- Cs2LiLuAs2 (Ibam): r2SCAN+rVV10 mean atomic volume 32 Å³/atom
- LaCuGa (#194): r2SCAN meta-GGA mean atomic volume 22 Å³/atom
- Sr2MnFeO6 (#225): r2SCAN+U mean atomic volume 11 Å³/atom
- VFe3Si4 (#146): r2SCAN meta-GGA mean atomic volume 12 Å³/atom
- CsZnAlF6 (#74): r2SCAN meta-GGA mean atomic volume 14 Å³/atom
- LiRaSb (#194): r2SCAN+rVV10 mean atomic volume 34 Å³/atom
- C6H10N3O11P2Tb (#15): r2SCAN+rVV10 mean atomic volume 10 Å³/atom; vs measured: volume 10.50 Å³/atom (103 K, diffraction)
- La(NO3)3 (#14): r2SCAN+rVV10 mean atomic volume 14 Å³/atom
- Pd3Cu2Au8 (P2/m): r2SCAN meta-GGA mean atomic volume 16 Å³/atom
- Zr2RhPt5 (#55): r2SCAN meta-GGA mean atomic volume 16 Å³/atom
- Y2Pt3AgGe4 (#115): r2SCAN meta-GGA mean atomic volume 19 Å³/atom
- FeBO3 (#14): r2SCAN+U mean atomic volume 11 Å³/atom; vs measured: FeBO3 (R-3c): volume 8.95 Å³/atom (diffraction)
- La2Fe5B4 (#12): r2SCAN meta-GGA mean atomic volume 13 Å³/atom
- ScRuCuZn (#47): r2SCAN meta-GGA mean atomic volume 14 Å³/atom
- Zn2MnSbO6 (#11): r2SCAN+U mean atomic volume 10 Å³/atom
- Ag2CuSbTe4 (#121): r2SCAN+rVV10 mean atomic volume 31 Å³/atom
- K3Mg2PaSe6 (C2/m): r2SCAN+rVV10 mean atomic volume 27 Å³/atom
- La2Pt3In4 (#62): r2SCAN meta-GGA mean atomic volume 23 Å³/atom
- LaScGa6 (P4/mmm): r2SCAN meta-GGA mean atomic volume 20 Å³/atom
- Y12Co6Cu (#204): r2SCAN meta-GGA mean atomic volume 24 Å³/atom
- Pb5V3O12Cl (#176): r2SCAN meta-GGA mean atomic volume 16 Å³/atom; vs measured: volume 16.11 Å³/atom (diffraction)
- Rb2Pu2F7 (#65): r2SCAN meta-GGA mean atomic volume 20 Å³/atom
- BaCu5As3 (Cmcm): r2SCAN meta-GGA mean atomic volume 17 Å³/atom
- CsLuNiO3 (Cmcm): r2SCAN+U mean atomic volume 17 Å³/atom
- FrAcO2 (P63/mmc): r2SCAN meta-GGA mean atomic volume 24 Å³/atom
- Ta5Pt3 (Cmmm): r2SCAN meta-GGA mean atomic volume 17 Å³/atom
- Sc3AsTe2 (#15): r2SCAN meta-GGA mean atomic volume 24 Å³/atom
- Tl3PaV2Se6 (#12): r2SCAN+rVV10 mean atomic volume 25 Å³/atom
- Cu4ZnGe (#63): r2SCAN meta-GGA mean atomic volume 13 Å³/atom
- BaPd4Bi2 (I4/mcm): r2SCAN meta-GGA mean atomic volume 22 Å³/atom
- Ti4SnC2Sb (#187): r2SCAN meta-GGA mean atomic volume 15 Å³/atom
- K3Tm2ScSe6 (#12): r2SCAN+rVV10 mean atomic volume 27 Å³/atom